First-principles data

MACE-MPA-0 (machine-learned potential) gives MgGaAlSeSTe2 (P1) (+1.5% biaxial strain in the (010) plane, other dimensions held) an energy difference ΔE with respect to the unstrained lattice of 3.372 meV per atom and a ⟨σ∥⟩ (tension positive) of 1.203 GPa.

r2SCAN+D3(BJ) predicts that the magnesium vanadium oxide Mg2VO4 (No. 12) has a net spin moment of 0.14 μ_B/atom.

GGA-PBEsol predicts that Hf3Ba3Sb2P4 (No. 2) has an E_form of -1.00 eV atom⁻¹.

GFN1-xTB (tight binding) predicts that Al2Ga2As3Sb (No. 35) (+1% [010] uniaxial strain) has a volume per atom of 24.0 Å^3/atom.

LDA gives the rubidium scandium sulfide RbScS2 (No. 166) a lowest optical phonon frequency at Γ (imaginary shown as negative) of 95.38 cm⁻¹.

GAM gives In4N2PSb (No. 156) (biaxially strained by -3% in the (0001) plane, cell otherwise fixed) a lowest optical phonon frequency at Γ (imaginary shown as negative) of 28.77 cm⁻¹.

In the lab, Pd4S (P-421c) shows a formation enthalpy of -67 kJ/mol (298 K). PET-MAD-S 1.6 (machine-learned potential) predicts that the palladium sulfide Pd4S (No. 114) has an E_form of -0.24 eV atom⁻¹.

Experiment gives GeO2 (P42/mnm) a volume of 9.26 Å³/atom (diffraction). r²SCAN predicts that GeO2 (C2/m) has a volume per atom of 9.8 Å^3/atom.

GGA-PBEsol predicts that Au2ScF5 (Immm) (at 6 GPa) has a volume per atom of 13.4 Å^3/atom.

TM predicts that the scandium aluminum nitride ScAlN2 (No. 12) (-1% [100] uniaxial strain) has a volume per atom of 9.9 Å^3/atom.

r²SCAN predicts that Ba2Ga3Si (P6/mmm) (-3% biaxial strain in the (11-20) plane) (remark: without LO-TO splitting) has an ω_max(Γ) of 339 cm⁻¹.

r²SCAN gives Al4GaP4As (No. 160) (at the lattice parameters of GaAl4P4Sb) a mean NN distance of 2.420 angstrom and a mean bond length between the As site and its 4 nearest neighbours of 2.469 angstrom.

HSE gives AuAg4 intermetallic (No. 87) a lowest optical phonon frequency at Γ (imaginary shown as negative) of 83.83 cm⁻¹.

GGA-PBEsol predicts that chalcopyrite ZnSiP2 (I-42d) (+1.6% uniaxial strain along [100]) has a volume per atom of 18.8 Å^3/atom.

PET-MAD-S 1.6 (machine-learned potential) predicts that NbZrSiC (No. 187) has a volume per atom of 15.0 Å^3/atom.

As measured, CsI (Pm-3m) has a bulk modulus of 12.7 GPa. LDA gives B2 CsI a K0 of 17 GPa.